We ran GGA-PBEsol on NaLiNb2Se4 [P-3m1] and found that its length of lattice vector a is 3.497 Å, its length of lattice vector c is 14.20 Å, its crystal density is 5.871 g/cc and its average nearest-neighbor distance is 2.647 Å. We ran r²SCAN+D3(BJ) on Hf2 Se6 Ti1 [C2/m] (ε_[010] = -1%, uniaxial) and found that its strain energy is 1.005 meV/atom and its uniaxial tensile stress (negative in compression) is -1.218 GPa. When A15 V3Pd [Pm-3n] (+2.4% shear strain between [110] and [001]) is calculated with vdW-DF2, the density of states N(E) averaged over approximately EF ± 0.2 eV is 1.637 states/eV per atom. We ran vdW-DF on Au1 Cu2 S2 [I4/mmm] and found that its cell volume per atom is 19 Å^3/atom. We ran PBE+U on Co5 F12 Tl1 [Cmmm] and found that its magnetization M is 0.1 μB per atom. When Mg3 Ni3 P4 [P4̄3m] is calculated with r²SCAN+rVV10 (remark: doubtful: it includes the strain energy of another functional's geometry), the formation enthalpy is -0.5 eV per atom. When Cd2 Mg2 S7 Zn3 [Cm] is calculated with MACE-MPA-0 (machine-learned potential), the formation enthalpy is -0.9 eV per atom. We ran MACE-MPA-0 (machine-learned potential) on Cd1 Cu2 Se1 Sn1 Te3 [P1] and found that its polycrystalline transverse sound velocity is 1.641 km/s and its Debye temperature from elastic wave velocities is 177.0 K. We ran GGA-PBEsol on CdCo3O4 [R-3m] and found that its largest on-site spin moment is 2.355 Bohr magnetons and its density of states N(E) averaged over approximately EF ± 0.4 eV is 1.062 states/eV per atom. When vacancy-ordered double perovskite Rb2TeCl6 [Fm-3m] is calculated with vdW-DF2, the cell volume per atom is 32 Å^3/atom. In the lab, it shows a volume of 29.77 Å³/atom (diffraction). We ran GGA-PBEsol on Ga2 Rh2 Sn1 [P3̄m1] and found that its lowest zone-center optical phonon frequency (negative if imaginary) is 94.17 cm^-1. When HfNbO4 [I-4m2] is calculated with SevenNet-l3i5 (machine-learned potential), the cell volume per atom is 14 Å^3/atom. When Mg7Sn [P-6m2] is calculated with GGA-PBEsol, the bulk modulus B0 is 41 GPa. When Co1 Cr1 Cu2 O4 [P3̄m1] (↑↑ spin arrangement) is calculated with HSE06, the calculated VBM–CBM gap is 2.5 eV. When Ac2 Br2 Se1 Te1 [P3̄m1] is calculated with SevenNet-l3i5 (machine-learned potential), the lowest zone-center optical phonon frequency (negative if imaginary) is -35.11 cm^-1. When tetragonal calcium titanium oxide is calculated with r²SCANh, the calculated smallest valence-to-conduction band gap at the same k-point is 3.599 eV. As measured, CaTiO3 (orthorhombic perovskite, Pnma) has a smallest direct gap of 3.5 eV (Gamma-Gamma, approximate).